Calculated properties

## kagome Fe3Sn2 (space group R-3m)
HSE06+D3 results
formation energy per atom: -0.06 eV/atom

## rhombohedral Bi (space group R-3m)
optB88-vdW results
V/N: 36.5 Å3/atom
measured: volume 35.39 Å³/atom (diffraction)

## zinc blende aluminum arsenide (space group F-43m)
r2SCAN+D3 results
frequency of the q = 0 transverse optical mode: 363 cm⁻¹
measured: zone-centre TO phonon 362 cm⁻¹ (zincblende, 298 K)

## jalpaite (Ag3CuS2), at the r²SCAN equilibrium geometry
hybrid DFT (HSE06) results
computed VBM–CBM gap: 1.03 eV
measured: optical gap 1.05 eV (jalpaite, I41/amd, optical reflectance)

## Hg3AsS4Cl (space group P63mc)
r2SCAN+rVV10, corrected for spin-orbit coupling results
computed VBM–CBM gap: 1.67 eV
measured: band gap 2.41 eV (optical absorption)

## triuranium silicide (space group I4/mcm)
vdW-DF2 results
spin contribution to the U magnetic moment: 0.78 Bohr magnetons

## anglesite (lead sulphate)
PBE0 results
computed min. direct gap: 6.60 eV

## gamma-cuprous iodide
SCAN results
K0: 43 GPa
measured: bulk modulus 36.6 GPa (powder, high-pressure neutron diffraction)

## cubic silicon nitride, at the r²SCAN equilibrium geometry
G0W0@r2SCAN results
computed min. direct gap: 5.51 eV
measured: band gap 4.8 eV (c (cubic))

## alpha-CsCl (space group Pm-3m)
r2SCAN-L results
V/N: 34.9 Å3/atom
measured: volume 35.04 Å³/atom (diffraction)

## K3Nb2AsSe11 (space group Cc)
BEEF-vdW results
formation energy per atom: -0.74 eV/atom

## platinum diselenide (space group P-3m1)
HSE06, corrected for spin-orbit coupling results
remark: it relaxed far from the starting structure
computed VBM–CBM gap: 1.50 eV
measured: PtSe2 (1T, P-3m1): band gap 0.62 eV (film, bilayer, scanning tunneling spectroscopy)